In the lab, TaAgO3 (R3c) shows a volume of 12.10 Å³/atom (diffraction). PET-OMat-S (machine-learned potential) predicts that cubic perovskite TaAgO3 has a cell volume per atom of 12.8 Å3/atom.